Computed values

compound, symmetry, measured, functional, atomic volume [A^3/atom]
Nb3Ge, Pm-3m, Nb3Ge (Pm-3n): volume = 17.25 Å³/atom (diffraction), PET-OMat-S (machine-learned potential), 17.4
Ge2BiGa3S8, C222, -, PBE, 20.8